At the r2SCAN level, Hf1 Pd6 Th1 (P6₃/mmc) shows a V/N of 17.2 Å^3/atom.

According to PBE+D3(BJ), Sb2SSeTe (Pm) has a V/N of 27.3 Å^3/atom.

At the PBEsol level, hexagonal YH₃O₃ shows a V/N of 8.4 Å^3/atom. In the lab, YH3O3 (P63/m) shows a volume of 8.59 Å³/atom (diffraction).

At the SevenNet-0 (machine-learned potential) level, RhCo2 (P-3m1) shows a V/N of 12.1 Å^3/atom.

According to MACE-MPA-0 (machine-learned potential), CsAuO (Cmcm) (remark: doubtful: it relaxed to a cell whose proportions differ from the given one's by over 8%) has a V/N of 33.5 Å^3/atom. Experimentally, CsAuO (I4/mmm) has a volume of 26.54 Å³/atom (diffraction).

At the r2SCAN level, Pb1 Se1 Sn1 Te1 (P4/nmm) shows a V/N of 30.9 Å^3/atom.

According to PET-OMat-S (machine-learned potential), Fe2 N1 Ni1 O1 (I4mm) (remark: doubtful: it relaxed to a cell whose proportions differ from the given one's by over 8%) has a V/N of 11.4 Å^3/atom.

According to Stillinger-Weber (force field), Hg2 S1 Te2 Zn1 (Imm2) has a V/N of 28.6 Å^3/atom.

According to PBE, As1 Li4 P3 Zn4 (P4̄3m) has a V/N of 16.3 Å^3/atom.

At the PET-OMat-S (machine-learned potential) level, C3 Ge1 Si6 Sn2 (P1) shows a V/N of 17.7 Å^3/atom.

According to PET-OMAD-S (machine-learned potential), fluorite-type strontium dichloride has a V/N of 27.5 Å^3/atom. In experiments on it, the volume is 28.30 Å³/atom (diffraction).

At the MACE-MPA-0 (machine-learned potential) level, As2 Na1 Sn2 (R3̄m) shows a V/N of 26.3 Å^3/atom. Measurements on it find a volume of 25.55 Å³/atom (diffraction).

At the PET-OMat-S+D3(BJ) (machine-learned potential) level, Cd6 Hg5 Mg1 S6 Te6 (P31m) shows a V/N of 29.8 Å^3/atom.

According to PBE, ordered Si₀.₅Ge₀.₅O₂ (P6₃) has a V/N of 17.1 Å^3/atom.

According to SevenNet-l3i5 (machine-learned potential), titanium orthosilicate (TiSiO₄) (F4̄3m) has a V/N of 21.0 Å^3/atom.

According to EAM (force field), Pd5 Pt3 (I4/mmm) has a V/N of 14.7 Å^3/atom.

According to r2SCAN, ordered Sn₀.₆Ge₀.₄ (Cm) has a V/N of 30.2 Å^3/atom.

At the PBEsol level, As3 Ga1 In2 (Imm2) shows a V/N of 26.3 Å^3/atom.

At the r2SCAN level, Ag3 Al6 Ni1 (P3̄m1) shows a V/N of 16.5 Å^3/atom.

According to PBEsol, SnCdTe2 (R-3m) has a V/N of 28.7 Å^3/atom.

At the vdW-DF-C09 level, lonsdaleite-type elemental tin shows a V/N of 35.6 Å^3/atom. Measurements on Sn (I41/amd) find a volume of 27.05 Å³/atom (diffraction).

According to SevenNet-l3i5 (machine-learned potential), Mg5S3Te2 (I-4m2) has a V/N of 27.2 Å^3/atom.

According to PBEsol, Y2ScInF12 (I-42m) has a V/N of 18.7 Å^3/atom.

At the rev-vdW-DF2 level, Bi1 Sb1 Sn1 Te4 (R3m) shows a V/N of 33.3 Å^3/atom.

According to Stillinger-Weber (force field), Hg2Zn3S4Se (Imm2) has a V/N of 22.4 Å^3/atom.

According to r²SCAN+D4, zinc blende indium monophosphide (F4̄3m) has a V/N of 25.5 Å^3/atom. When InP (F-43m) is measured, the volume is 25.41 Å³/atom (diffraction).

According to PBE, Bi1 Pd3 Sb1 Se2 (C2/m) has a V/N of 22.0 Å^3/atom.

According to SevenNet-l3i5 (machine-learned potential), NiIn2 (I4/mcm) has a V/N of 18.7 Å^3/atom.

According to PET-OMat-S (machine-learned potential), Hf1 N4 Sn2 (P2₁/m) has a V/N of 16.8 Å^3/atom.

At the PBEsol+D3(BJ) level, Ca1 I8 Pb3 (P3̄m1) shows a V/N of 37.2 Å^3/atom.

At the PBEsol level, Si2SnGe (P4/mmm) shows a V/N of 19.7 Å^3/atom.

At the PBE level, quartz (silicon(IV) oxide) (P3₂21) shows a V/N of 13.0 Å^3/atom. Measurements on it find a volume of 12.57 Å³/atom (diffraction).